Computed values

Nb$_2$Ni (space group I4/mcm) was studied in MS-PBEl, where its cell volume per atom equals 15.4 Å³/atom.
Ge3Pb3C2 (space group R3m) was studied in r2SCAN, where its cell volume per atom equals 21.7 Å³/atom.
Experimentally, Cs2O (R-3m) has a volume of 33.10 Å³/atom (diffraction). Within r2SCAN, Cs$_2$O (space group P4$_2$/mnm) is found to have a cell volume per atom of 35.6 Å³/atom.
Within r2SCAN, CuHg$_2$InTe$_4$ (space group Cm) ((010) in-plane biaxial strain of +3.6%) is found to have a cell volume per atom of 34.2 Å³/atom.
Experiment gives unstrained Cu2ZnSnS4 (I-4) a volume of 20.02 Å³/atom (293 K, diffraction). Within PBEsol+D3(BJ), kesterite-type Cu$_2$ZnSnS$_4$ (-4.5% [001] uniaxial strain) is found to have a cell volume per atom of 18.8 Å³/atom.
Within r2SCAN, LaLuO3 (space group P63/mmc) is found to have a cell volume per atom of 16.1 Å³/atom.
KAuC2 (space group P42/mmc) was studied in LDA, where its cell volume per atom equals 22.2 Å³/atom.
Within PET-OMAD-S (machine-learned potential), ordered Ga$_{0.25}$Al$_{1.75}$NP (space group R3m) is found to have a cell volume per atom of 15.0 Å³/atom.
SrSb$_2$SnO$_6$ (space group R3) (at p = 4 GPa) was studied in r2SCAN, where its cell volume per atom equals 14.9 Å³/atom.
Within r2SCAN, Ca$_2$AuBi (space group Fm-3m) ((001) in-plane biaxial strain of -0.75%) is found to have a cell volume per atom of 26.8 Å³/atom.
Within r2SCAN, TiNi$_3$Zn$_2$ (space group P4/mmm) is found to have a cell volume per atom of 12.1 Å³/atom.
Ti2GeSi2 (space group Immm) was studied in AM05, where its cell volume per atom equals 15.1 Å³/atom.
Within PET-OMat-S (machine-learned potential), ordered ScP$_{0.25}$As$_{0.75}$ (space group Cmmm) (+3% [010] uniaxial strain) is found to have a cell volume per atom of 20.6 Å³/atom.
Within SCAN0, La$_3$ScS$_6$ (space group P3m1) is found to have a cell volume per atom of 24.9 Å³/atom.
Within SOGGA11, Ba$_2$Y$_2$LiAg$_3$ (space group I4mm) (-1% [001] uniaxial strain) is found to have a cell volume per atom of 31.0 Å³/atom.
Within PBEsol, MgLi$_2$SbS$_4$ (space group I-42m) is found to have a cell volume per atom of 22.4 Å³/atom.
WSSe (space group R3m) ((0001) in-plane biaxial strain of +0.5%) was studied in r2SCAN+D3(BJ), where its cell volume per atom equals 19.3 Å³/atom.
Within LDA, HfSn$_2$O$_6$ (space group P-31m) is found to have a cell volume per atom of 11.9 Å³/atom.
V$_2$In$_2$N (space group R-3m) was studied in PBEsol (remark: doubtful: the cell may not be fully relaxed), where its cell volume per atom equals 15.0 Å³/atom.
MgLuAlO$_4$ (space group Imma) (-1% [010] uniaxial strain) was studied in r2SCAN, where its cell volume per atom equals 11.5 Å³/atom.
Within r2SCAN+rVV10, LaRuCuB2 (space group I-4m2) is found to have a cell volume per atom of 14.6 Å³/atom.
ordered BaPdSi$_{0.5}$Ge$_{2.5}$ (space group Amm2) was studied in BLYP, where its cell volume per atom equals 23.7 Å³/atom.
NiCu4 (space group I4/m) was studied in HSE06, where its cell volume per atom equals 11.6 Å³/atom.
Pt7Ni2 (space group P-31m) (at 5 GPa) was studied in r2SCAN, where its cell volume per atom equals 14.3 Å³/atom.
Within PBEsol+D3, HgZn3Se2Te2 (space group R3m) is found to have a cell volume per atom of 26.5 Å³/atom.
MgZn4O5 (space group I-4) was studied in LDA, where its cell volume per atom equals 11.4 Å³/atom.
infinite-layer LaNiO$_2$ was studied in HSE06 (remark: doubtful), where its cell volume per atom equals 13.1 Å³/atom.
Within rev-vdW-DF2, ZrAgGa2 (space group P4/mmm) (at 6 GPa) is found to have a cell volume per atom of 16.7 Å³/atom.
Within r2SCAN, GaAl$_2$Sb$_3$ (space group P3m1) is found to have a cell volume per atom of 29.3 Å³/atom.
InCu$_2$Sn$_4$ (space group R-3m) ((11-20) in-plane biaxial strain of -2%) was studied in HSE12, where its cell volume per atom equals 22.7 Å³/atom.
Zn$_3$AlO$_4$ (space group I-42m) was studied in LDA, where its cell volume per atom equals 11.4 Å³/atom.
Rb2NaInBr4 (space group P2/m) was studied in r2SCAN, where its cell volume per atom equals 36.5 Å³/atom.